Calculated properties

| Compound | Symmetry | Case | Theory | Remark | Result | experimental value |
|---|---|---|---|---|---|---|
| Ga5AlN3As3 | P31m | (10-10) slab, 16.0 Å film | GAM | doubtful: it includes the strain energy of another functional's geometry | surface formation energy -0.5 J/m² | - |
| Ra2LaOsO6 | Fm-3m | neutral O vacancy, 30-atom cell | r²SCAN | not the ground state | largest displacement of a host atom 0.101 Å | - |
| BaMoSbO6 | P312 | (11-20) slab, 8.1 Å film | r²SCAN | - | average DOS within approximately ±0.2 eV of the Fermi level 0.216 states/eV per atom | - |
| HCoO2 | R-3m | (11-20) surface, 11.4 Å film | GGA-PBEsol | - | maximum spin magnetic moment on a single atom 1.789 Bohr magnetons | - |
| Ca4AuGa3 | Pmm2 | neutral Ca vacancy (next to 2 Au and 5 Ga), 32-atom cell | r²SCAN+rVV10+SOC | - | average DOS within approximately ±0.4 eV of the Fermi level 0.613 states/eV per atom | - |
| SnSi2 | P2/m | N at the Si position (N(Si)) (site 2 of 4), 1 in 16 | GAM | doubtful: it includes the strain energy of another functional's geometry | ΔE_sub 1.6 eV | - |
| ScGaAl6N8 | Pm | neutral Ga-on-Al antisite (site 2 of 6), 32-atom cell | GGA-PBEsol | - | calculated largest energy gap near the Fermi level 3.439 eV; calculated HOMO-LUMO energy gap ΔE_HL 3.439 eV | - |
| Sr2FeO3 | Immm | (0 0 1) slab, 12.4 Å film | GGA-PBEsol | - | average DOS within approximately ±0.2 eV of the Fermi level 0.463 states/eV per atom; DOS spin polarization near E_F -76.93 %; maximum spin magnetic moment on a single atom 2.332 Bohr magnetons | - |
| U2SbN2 | P-3m1 | - | GGA-PBEsol | - | V/N 18 Å³/atom | U2SbN2 (I4/mmm): volume 18.70 Å³/atom (diffraction) |
| Sc6Zr2Ag | - | (10-10) film, about 15 Å thick (on the ordered crystal's own axes), with Y for the outermost Sc | HSE | - | calculated E_g 0.0 eV | - |
| VSe2 | P6_3/mmc | freestanding sheet, 1 layer | HSE06+D3(BJ) | doubtful: the cells may be in different spin or electronic states, so their differences needn't come from the stated change | WF 5.1 eV | VSe2 (P-3m1): work function 5 eV (film, 1 layer, 300 K, synchrotron photoemission) |
| CsTlZn2Sb2 | P-3m1 | (11-20) slab, 11.3 Å film | LDA | doubtful: it includes the strain energy of another functional's geometry | surface formation energy 0.4 J/m² | - |